Q: What does HSE give for a sheet of WSeTe?
A: The electron affinity χ is 3.2 eV.

Q: What does r2SCAN+rVV10 give for Pt2Se3Te (space group No. 156)?
A: The near-Fermi-level density of states (DOS, window half-width ≈ 0.2 eV) is 0.269 states/eV per atom.

Q: What does DFT-LDA give for δ3-MoN (-1% biaxial strain parallel to (0001))?
A: The a-axis lattice constant is 5.604 Å, the cell length c is 5.632 Å, the volumetric mass density is 9.537 g/cm3, the mean nearest-neighbour (NN) spacing is 2.120 Å, the shortest Mo nearest-neighbour distance is 2.106 Å and the longest Mo bond length in the first coordination shell is 2.184 Å.
Measurements on unstrained MoN (hexagonal) find a density of 9.2 g/cm³ (298 K). Measurements on unstrained MoN (hexagonal, P63mc) find a = 5.725, c = 5.608 Å (superstructure cell with doubled axes).

Q: What does PET-OMat-S+D3(BJ) (machine-learned potential) give for WMoS4 (space group No. 187) (under biaxial strain of +3% in the (0001) plane, other dimensions fixed)?
A: The strain energy per atom is 25.94 meV atom⁻¹ and the direction-averaged in-plane stress σip (positive for tension) is 7.534 GPa.

Q: What does GFN1-xTB (tight binding) give for Cu7Ni (space group No. 225) (-2.4% biaxial strain parallel to (001))?
A: The strain energy per atom is 2.927 meV atom⁻¹ and the direction-averaged in-plane stress σip (positive for tension) is -1.725 GPa.

Q: What does GGA-PBEsol give for MgCdS2 (space group No. 160) (under biaxial strain of +3% in the (10-10) plane, other dimensions fixed)?
A: The lowest q = 0 optical phonon frequency ν_opt (minus sign if imaginary) is 65.70 1/cm.

Q: What does PET-OMat-S (machine-learned potential) give for InGaO3 (space group No. 148) (uniaxially strained by -0.8% along [1-100])?
A: The strain energy per atom is 0.504 meV atom⁻¹ and the axial stress under uniaxial loading (tensile positive) is -1.694 GPa.

Q: What does GGA-PBEsol give for Pb2ZrSnO6 (space group No. 123)?
A: The elastic stiffness c33 is 302.4 GPa and the elastic stiffness c44 is 71.03 GPa.

Q: What does GGA-PBEsol give for MgGeN2 (space group No. 156) (+3% biaxial strain parallel to (0001)) (remark: without LO-TO splitting)?
A: The highest Γ-point phonon frequency is 787 1/cm.

Task: estimate the PBE+D3(BJ) result for MoTaS3Se (space group P-6m2) (on the lattice of MoReS3Se).
Answer: net magnetization 0.0 μB/atom

Task: estimate the GGA-PBEsol result for tetragonal BaTiO3.
Answer: lowest q = 0 optical phonon frequency ν_opt (minus sign if imaginary) -110.2 1/cm, relative permittivity εr (electronic contribution, averaged over directions) 6.207, mean long-wavelength refractive index 2.491 and signed birefringence (nε − nω) -0.143
In experiments on BaTiO3 (P4mm), the electronic permittivity is 5.4, the refractive index is 2.4 (average index) and the size of the birefringence is 0.056 (single crystal, at 546 nm, 298 K).

Q: What does revPBE give for Ta2O5 (space group Pmmn) (+1.5% uniaxial strain along [001], other dimensions held)?
A: The hole effective mass (harmonic mean over directions) is 2.268 m0.

Q: What does r²SCAN give for Rb2PdC2 (space group P-3m1) (-1.5% biaxial strain in the (0001) plane)?
A: The calculated E_gap is 1.7 eV.
In the lab, Rb2PdC2 (P-3m1) shows an optical gap of 2.77 eV (at the absorption edge's inflection point, at an unstated temperature, by diffuse reflectance, on a powder).

Task: estimate the GGA-PBEsol result for AlBNAs (space group No. 160) (-1.5% biaxial strain parallel to (10-10)) (remark: without LO-TO splitting).
Answer: highest Γ-point phonon frequency 887 1/cm

Q: What does GFN1-xTB (tight binding) give for B1 InP?
A: The atomic volume is 20 A^3/atom.
In the lab, InP (F-43m) shows a volume of 25.41 Å³/atom (diffraction).

Q: What does GGA-PBEsol give for IrCo3Si4 (space group Pm)?
A: The calculated E_gap is 0.0 eV.

Task: estimate the PBE+U result for RbTlNiO2 (space group Cccm).
Answer: ΔHf -0.9 eV/atom

Task: estimate the MACE-MPA-0+D3(BJ) (machine-learned potential) result for Be2Zn3S3Se2 (space group R3m).
Answer: arithmetic mean of the Voigt and Reuss shear moduli 34.67 GPa, aggregate Young's modulus Y (VRH) 90.69 GPa, elastic stiffness c11 126.4 GPa, elastic stiffness c12 61.44 GPa, elastic stiffness c13 43.69 GPa and elastic stiffness c33 158.6 GPa

Q: What does GGA-PBE give for SiGe (space group No. 8) (at 2 GPa)?
A: The longest Ge bond length in the first coordination shell is 2.483 Å and the ΔV/V0 is -2.746 %.

Q: What does GGA-PBEsol give for Cu3Al (space group Pmmn) (-2% biaxial strain in the (001) plane)?
A: The near-Fermi-level density of states (DOS, window half-width ≈ 0.2 eV) is 0.297 states/eV per atom, the strain energy per atom is 8.136 meV atom⁻¹ and the direction-averaged in-plane stress σip (positive for tension) is -5.351 GPa.

Task: estimate the SevenNet-0 (machine-learned potential) result for NiAgCuAl (space group F-43m).
Answer: atomic volume 14 A^3/atom

Q: What does revPBE give for SrRh2P2 (space group I4/mmm)?
A: The atomic volume is 19 A^3/atom.

Task: estimate the GGA-PBE result for TiMo2NiSi4 (space group Pm) (-3% uniaxial strain along [100]).
Answer: near-Fermi-level density of states (DOS, window half-width ≈ 0.2 eV) 0.479 states/eV per atom, strain energy per atom 9.900 meV atom⁻¹ and axial stress under uniaxial loading (tensile positive) -6.284 GPa

Task: estimate the PET-OMAD-S (machine-learned potential) result for La2ReO5 (space group I4/m) (-0.5% uniaxial strain along [110]).
Answer: atomic volume 15 A^3/atom